Compound  Space group  Case  lab value  Theory  Atomic volume [Å³/atom]
Mg-Sc-Ru compound MgSc2Ru  P4/mmm, No. 123  -  -  LDA  19.0
BrCd3I2P  Pm, No. 6  -  -  PBEsol  34.3
Cd3PbSe3Te  Pmm2, No. 25  biaxially strained by +1.5% in the (010) plane  -  optPBE-vdW  34.7
Al2NP  R3m  -  -  r2SCAN+rVV10  14.9
scandium indium antimonide Sc2InSb  R-3m, No. 166  -  -  MACE-MPA-0 (machine-learned potential)  25.7
Cs-Na-Au-Bi compound CsNa2Au3Bi2  R-3m, No. 166  -  -  r2SCAN+SOC  30.7
defect stannite ZnIn2Se4  I-42m  -  ZnIn2Se4 (I-4): volume 26.60 Å³/atom (diffraction)  MACE-MPA-0 (machine-learned potential)  28.8
TaVC2  Pmmn  -  -  MACE-MPA-0 (machine-learned potential)  10.2